| Crystal | Symmetry | Functional | Remark | Result | observed |
|---|---|---|---|---|---|
| cubic ordered Cd₀.₂₅Zn₀.₇₅Te | No. 215 | hybrid DFT (HSE06) | - | computed least direct gap 1.91 eV; density 5.57 g/cm³; energy above competing phases 10 meV/atom | - |
| orthorhombic Mg6 Ni2 Sn1 | No. 71 | DFT (r2SCAN) | - | net magnetic moment 0.00 μB per atom | - |
| Lu2Ni14Si3 | R-3m | DFT (r2SCAN) | - | formation energy -0.49 eV per atom | - |
| tetragonal Ba1 Co2 S2 | No. 139 | DFT (r2SCAN) | the magnetic order is undecided | largest atomic moment 1.90 μB; magnetisation 0.51 T; size of the spin polarisation at Fermi level 96 %; lead of parallel spins over the best other order 4 meV per magnetic atom | - |
| monoclinic Co1 O6 Sr2 Te1 | No. 14 | r2SCAN+U | - | volume 12.6 Å³ per atom | - |
| Ca2WC2 | Pnma | DFT (r2SCAN) | - | density 5.06 g/cm³; cohesive energy 5.42 eV/atom; states at Fermi level 0.08 per eV per atom | - |
| cubic S1 Sn1 | No. 198 | DFT-PBE | - | formation energy -0.42 eV per atom | S1 Sn1 (Pnma): formation enthalpy -110 kJ/mol (298 K, thermochemical tables) |
| Na2Pt2In | P-3m1 | DFT (r2SCAN) | - | formation energy -0.37 eV per atom | - |
| orthorhombic Br2 Cd1 Cs2 I2 | No. 40 | r2SCAN with spin-orbit coupling | - | spin splitting at the valence edge in r2SCAN 0.000 meV; Rashba coefficient of the valence edge in r2SCAN 0.02 eV Å; spin splitting at the conduction edge in r2SCAN 1 meV; Rashba coefficient of the conduction edge in r2SCAN 0.07 eV Å; share of the conduction edge's spins on one axis in r2SCAN 51 % | - |
| monoclinic Ag1 Au1 Cl4 | No. 14 | rev-vdW-DF2 | - | density 5.21 g/cm³; energy above competing phases 10 meV/atom | - |
| trigonal Bi4 Ge1 Te7 | No. 164 | hybrid DFT (HSE06) | - | computed band gap 0.95 eV | band gap 0.21 eV (powder, temperature dependence of resistivity in the intrinsic region) |
| cinnabar (HgS) | - | r2SCAN+D4 | - | density 7.92 g/cm³; energy above competing phases -152 meV/atom | density 8.1 g/cm³ (alpha, 298 K) |